Computed values

We ran DFT-r2SCAN on AcPdAu (P6₃/mmc) and found that its electron-phonon resistivity at 300 K is 30 uOhm cm.
When Pd₅HgSe (P4/mmm) is calculated with DFT-PBEsol, the electron-phonon resistivity at 300 K is 22 uOhm cm.
We ran DFT-r2SCAN on ZrCuSiAs (P4/nmm) and found that its electron-phonon resistivity at 300 K is 18 uOhm cm.
We ran DFT-PBEsol on LaSn (Cmcm) and found that its electron-phonon resistivity at 300 K is 51 uOhm cm.
We ran DFT-PBEsol on YPaPt4 (I4mm) and found that its electron-phonon resistivity at 300 K is 11 uOhm cm.
When SrNiAsH₂ (P-6m2) is calculated with DFT-PBEsol, the electron-phonon resistivity at 300 K is 20 uOhm cm.
When CsCl-type ScRh is calculated with DFT-PBEsol, the electron-phonon resistivity at 300 K is 4 uOhm cm.
We ran DFT-r2SCAN on CaPd₂B₂C (I4/mmm) and found that its electron-phonon resistivity at 300 K is 26 uOhm cm.
When RhTe₂ (rhodium ditelluride) (C2/m) is calculated with DFT-PBEsol, the electron-phonon resistivity at 300 K is 26 uOhm cm.
When CsLaHg₂Cd₂ (P-3m1) is calculated with DFT-PBEsol, the electron-phonon resistivity at 300 K is 48 uOhm cm.
We ran DFT-r2SCAN on Pd₅AgP (P4/mmm) and found that its electron-phonon resistivity at 300 K is 10 uOhm cm.
When ScZrTcPt (F-43m) is calculated with DFT-r2SCAN, the electron-phonon resistivity at 300 K is 11 uOhm cm.
We ran DFT-r2SCAN on KTi₂CO₂ (P-3m1) and found that its electron-phonon resistivity at 300 K is 35 uOhm cm.
We ran DFT-PBEsol on NiCuZn (Imm2) and found that its electron-phonon resistivity at 300 K is 4 uOhm cm.
When LiMgPt2 (Fm-3m) is calculated with DFT-r2SCAN, the electron-phonon resistivity at 300 K is 3 uOhm cm.
We ran DFT-PBEsol on LaNiC₂ (lanthanum nickel carbide) (Amm2) and found that its electron-phonon resistivity at 300 K is 74 uOhm cm.
When zirconium carbosulfide MAX phase is calculated with DFT-r2SCAN, the electron-phonon resistivity at 300 K is 16 uOhm cm. Experiment gives Zr2CS (P63/mmc) a resistivity of 176 μΩ cm (211 MAX phase, hexagonal, ceramic, 99.2% dense, 293.15 K, four-probe).
When LaRhP (I4₁md) is calculated with DFT-PBEsol, the electron-phonon resistivity at 300 K is 82 uOhm cm.
We ran DFT-PBEsol on RuIr (P-6m2) and found that its electron-phonon resistivity at 300 K is 8 uOhm cm.
When MgAl2Si2 (P-3m1) is calculated with DFT-r2SCAN, the electron-phonon resistivity at 300 K is 71 uOhm cm.
When Ni₃TlIn₂ (P6/mmm) is calculated with DFT-r2SCAN, the electron-phonon resistivity at 300 K is 9 uOhm cm.
When KSr2Cu2 (P-6m2) is calculated with DFT-r2SCAN, the electron-phonon resistivity at 300 K is 9 uOhm cm.
We ran DFT-r2SCAN on Zr₂Ni₃Pt₃ (P-6m2) and found that its electron-phonon resistivity at 300 K is 16 uOhm cm.
We ran DFT-r2SCAN on BaOs2P2 (I4/mmm) and found that its electron-phonon resistivity at 300 K is 29 uOhm cm.
We ran DFT-r2SCAN on Ni4Be3Si3 (P-3m1) and found that its electron-phonon resistivity at 300 K is 7 uOhm cm.
When SrRhAs (P213) is calculated with DFT-r2SCAN, the electron-phonon resistivity at 300 K is 51 uOhm cm.
We ran DFT-PBEsol on SrNiBN (P4/nmm) and found that its electron-phonon resistivity at 300 K is 109 uOhm cm.
When Na2MgIn3 (P4/mmm) is calculated with DFT-PBEsol, the electron-phonon resistivity at 300 K is 10 uOhm cm.
We ran DFT-r2SCAN on LaOs₂Ge₂ (I4/mmm) and found that its electron-phonon resistivity at 300 K is 25 uOhm cm.
We ran DFT-r2SCAN on MgCuSn (F-43m) and found that its electron-phonon resistivity at 300 K is 6 uOhm cm.
We ran DFT-r2SCAN on CaYTe₂ (P4/mmm) and found that its electron-phonon resistivity at 300 K is 33 uOhm cm.
We ran DFT-r2SCAN on Th₃Si₄ (Immm) and found that its electron-phonon resistivity at 300 K is 29 uOhm cm.